DFT results

Experiment gives Fe3Si (D0_3 (AlFe3 type), Fm-3m) a saturation moment per atom of 1.21 μB (6.5 K). Within PBEsol, Fe3Si [Pm-3m] is found to have a magnetic moment of 1.5 μ_B/atom.

When Ni3Fe (Pm-3m) is measured, the saturation moment per atom is 1.183 μB (magnetic induction). L12 Ni3Fe [Pm-3m] was studied in WC, where its magnetic moment equals 1.2 μ_B/atom.

tetragonal Pt₆FeMn [No. 123] was studied in PBE, where its magnetic moment equals 1.1 μ_B/atom.

LaBiFe2O6 [R3] (+1.6% biaxial strain in the (0001) plane, other dimensions held) was studied in PBEsol, where its magnetic moment equals 0.6 μ_B/atom.

cubic NiVSi [No. 216] was studied in PBE, where its magnetic moment equals 0.3 μ_B/atom.

Within r²SCAN, trigonal ZnMnSrF₆ [No. 163] is found to have a magnetic moment of 0.6 μ_B/atom.

BaMnPd2 [P4/mmm] was studied in PBE, where its magnetic moment equals 1.1 μ_B/atom.

Within HSE06, VSn2S6 [P-3m1] (+3% uniaxial strain along [0001]) is found to have a magnetic moment of 0.1 μ_B/atom.

monoclinic VTiO₄ [No. 7] (+3% biaxial strain in the (010) plane) was studied in PW91, where its magnetic moment equals 0.2 μ_B/atom.

Within r²SCAN, cubic NiMg₃O₄ [No. 221] is found to have a magnetic moment of 0.0 μ_B/atom.

Within PBE, orthorhombic vanadium(V) oxide (V₂O₅) [No. 25] (on the lattice of Ta2O5) is found to have a magnetic moment of 0.0 μ_B/atom.

Within PBEsol, tetragonal Ni₂MnCo₂Ru₅ [No. 123] is found to have a magnetic moment of 0.6 μ_B/atom.

Within PBE, Fe2Co4PbSi [R-3m] is found to have a magnetic moment of 1.2 μ_B/atom.

Within PBE, monoclinic SnCuNiCo [No. 11] is found to have a magnetic moment of 0.3 μ_B/atom.

In experiments on Co0.5Ni0.5 (alloy, Fm-3m), the saturation moment per atom is 1.14 μB. Within PBEsol, monoclinic NiCo [No. 10] is found to have a magnetic moment of 1.1 μ_B/atom.

rhombohedral silver chromium disulfide (AgCrS₂) [No. 160] (+1% biaxial strain in the (0001) plane) was studied in PBEsol, where its magnetic moment equals 0.8 μ_B/atom.

A 2D sheet of CrVCl₆ (+1% uniaxial strain in its plane, at right angles to a shortest lattice vector) was studied in r²SCAN, where its magnetic moment equals 0.6 μ_B/atom.

Within PBE, PtFeNi6 [Cmmm] is found to have a magnetic moment of 0.9 μ_B/atom.

In the lab, unstrained Co (fcc, Fm-3m) shows a saturation moment per atom of 1.7 μB (bulk phase value). face-centered cubic cobalt (+2.4% biaxial strain in the (001) plane, other dimensions held) was studied in r²SCAN, where its magnetic moment equals 1.9 μ_B/atom.

Within LDA, Re2S4Cl5 [P1] is found to have a magnetic moment of 0.1 μ_B/atom.

beta-copper(II) pyrophosphate was studied in PBEsol+D3(BJ), where its magnetic moment equals 0.2 μ_B/atom.

rhombohedral ZrFe₂SrO₆ [No. 155] was studied in PBE, where its magnetic moment equals 0.6 μ_B/atom.

Within PBE+U, Li4BiFe3O8 [R-3m] is found to have a magnetic moment of 0.3 μ_B/atom.

hexagonal Co₉Rh₃Ta₄ [No. 187] was studied in PBE, where its magnetic moment equals 0.0 μ_B/atom.

tetragonal V₂Na₃CsF₁₂ [No. 115] was studied in PBE+U, where its magnetic moment equals 0.1 μ_B/atom.

rhombohedral AgMn₆Ti₂O₁₃ [No. 148] was studied in PBE+U, where its magnetic moment equals 1.1 μ_B/atom.

Within PBE+U, K2Ni3MnF12 [R-3m] is found to have a magnetic moment of 0.5 μ_B/atom.

Within PBE, tetragonal NiCoRu [No. 107] is found to have a magnetic moment of 0.5 μ_B/atom.

Within PBEsol, FeCo2 [P-6m2] (at 12 GPa) (remark: doubtful: a reported test of magnetic order or of stability may not show what is said of it) is found to have a magnetic moment of 0.6 μ_B/atom.

trigonal ReTaS₃Se [No. 156] was studied in PBE+rVV10L, where its magnetic moment equals 0.0 μ_B/atom.

rhombohedral CrCdSe₂ [No. 160] (+1% uniaxial strain along [11-20]) was studied in PBE, where its magnetic moment equals 1.0 μ_B/atom.

Within PBE, cubic nickel monosilicide (NiSi) [No. 221] (on the lattice of NiGa) is found to have a magnetic moment of 0.0 μ_B/atom.